DFT results

tetragonal TiBaO3 in P4mm, #99 by GW (G0W0@PBE) → theoretical smallest direct gap 3.869 eV [experimental value: smallest direct gap 3.05 eV (tetragonal, single crystal, 298 K, from k^2 extrapolation, optical absorption edge)]
h-BN, -0.75% isotropic strain within the (0001) plane by GW (G0W0@PBE) → theoretical smallest direct gap 4.994 eV [experimental value: BN (hexagonal (layered), P63/mmc): smallest direct gap 6.42 eV (film, 300 K, photocurrent excitation spectroscopy)]
ordered In0.5Al0.5N in Cm, #8 by HSE06@PBE → theoretical smallest direct gap 2.310 eV [experimental value: In0.5Al0.5N (alloy, wurtzite, P63mc): optical gap 2.56 eV (film, sputtered on sapphire, degenerate n-type 10^20-10^21 cm-3, Burstein-Moss shifted)]
3R-MoSe2 in R3m by r²SCAN → theoretical smallest direct gap 1.622 eV [experimental value: MoSe2 (P63/mmc): smallest direct gap 1.55 eV (single crystal, 300 K, A exciton transition energy, exciton binding not added, piezoreflectance)]
TaScO4 in Cmc2_1, #36, under 15 GPa by SCAN → theoretical smallest direct gap 4.274 eV
GeSi2O6 in C2, -1.5% uniaxial strain along [001] by GGA-PBE → theoretical smallest direct gap 4.763 eV
TiSiO4 in Cmmm, #65 by PBE0 → theoretical smallest direct gap 3.410 eV
ordered Si0.5Sn0.5 in P6_3mc, #186 by GW (G0W0@PBE) → theoretical smallest direct gap 0.619 eV
In2ScY3N6 in Pmmm, #47, +2% isotropic strain within the (001) plane by HSE → theoretical smallest direct gap 1.188 eV
SnGeSeTe in Pmc2_1, #26, -1% isotropic strain within the (100) plane by HSE03 → theoretical smallest direct gap 0.861 eV
alpha-GaPO4, under 4 GPa by DFT-LDA → theoretical smallest direct gap 4.911 eV [experimental value: GaPO4 (P3121) at ambient pressure: band gap 7.1 eV]
A-type Y2O3 in P-3m1, #164, +2% isotropic strain within the (10-10) plane by r²SCAN → theoretical smallest direct gap 5.163 eV [experimental value: unstrained Y2O3 (Ia-3): band gap 5.6 eV (approximate value)]
SnSi2O6 in C222, +3% uniaxial strain along [010], other dimensions held by HSE06@PBE → theoretical smallest direct gap 5.012 eV
Ga8Te3Se3S2 in Pm, #6, under +6.75% shear between [100] and [010] by PBE+D3(BJ) → theoretical smallest direct gap 0.507 eV
ZnSiN2 in R3m, #160 by PBE0@PBE → theoretical smallest direct gap 2.748 eV
Al5GaAs6 in Pmm2, #25 by HSE06@PBE → theoretical smallest direct gap 2.068 eV